Q: What does r2SCAN+rVV10 give for tetragonal Bi4O4ICl3 in P4mm?
A: The cell volume per atom is 20 Å³/atom.

Q: What does r²SCAN give for orthorhombic TiV2Se4 in Fdd2?
A: The cell volume per atom is 20 Å³/atom.

Task: estimate the r²SCAN result for monoclinic Ce2UTaN6 in P2_1/c.
Answer: cell volume per atom 14 Å³/atom

Q: What does r2SCAN+rVV10 give for triclinic C4H3Br3N2 in P-1?
A: The cell volume per atom is 15 Å³/atom.
As measured, it has a volume of 15.91 Å³/atom (173 K, diffraction).

Task: estimate the r²SCAN result for L12 Pd3Ag.
Answer: cell volume per atom 15 Å³/atom

Q: What does r²SCAN give for TiW3 in Immm?
A: The cell volume per atom is 16 Å³/atom.

Q: What does r²SCAN give for Li3HoSb2 in P-3m1?
A: The cell volume per atom is 21 Å³/atom.

Task: estimate the r²SCAN result for tetragonal NaMgZnF6 in P4_2nm.
Answer: cell volume per atom 12 Å³/atom

Task: estimate the r2SCAN+rVV10 result for orthorhombic Cs2P3 in Fmmm.
Answer: cell volume per atom 35 Å³/atom
As measured, it has a volume of 35.29 Å³/atom (diffraction).

Task: estimate the r²SCAN result for trigonal Ca2CuGa6 in P-3m1.
Answer: cell volume per atom 19 Å³/atom

Task: estimate the r2SCAN+rVV10 result for triclinic C13H16N2O6S in P1.
Answer: cell volume per atom 9 Å³/atom

Q: What does r2SCAN+rVV10 give for triclinic C8H10O4 in P-1?
A: The cell volume per atom is 9 Å³/atom.
In experiments on it, the volume is 9.33 Å³/atom (293 K, diffraction).